Calculated properties

[r²SCAN] Li2HfF6 (P-31m): cell volume per atom = 10.7 A^3/atom; vs measured: volume 11.06 Å³/atom (293 K, diffraction)
[PET-MAD-S 1.6 (machine-learned potential)] Si4CGe3 (Pm, no. 6): cell volume per atom = 18.4 A^3/atom
[MACE-MPA-0 (machine-learned potential)] ordered Ga0.6Al0.4Sb (R3m, no. 160), +1.5% uniaxial strain parallel to [1-100]: cell volume per atom = 30.1 A^3/atom
[SevenNet-l3i5 (machine-learned potential)] CSiO4 (F-43m, no. 216): cell volume per atom = 13.5 A^3/atom